We ran GFN1-xTB (tight binding) on hexagonal close-packed Ru (+0.75% uniaxial strain along [11-20]) and found that its cell volume per atom is 14 Å³/atom. Measurements on unstrained Ru (P63/mmc) find a volume of 13.57 Å³/atom (diffraction). When LaSiO (R-3m, rhombohedral) is calculated with SevenNet-0 (machine-learned potential), the cell volume per atom is 20 Å³/atom. When Ni8N (Fm-3m) (spins alternating (111) planes) is calculated with DFT (PBEsol), the theoretical energy gap is 0.0 eV. When MnSeO4 (Cmcm, orthorhombic) (-2.25% biaxial strain in the (001) plane) is calculated with revTPSS, the magnetic moment per atom is 0.8 Bohr magnetons per atom.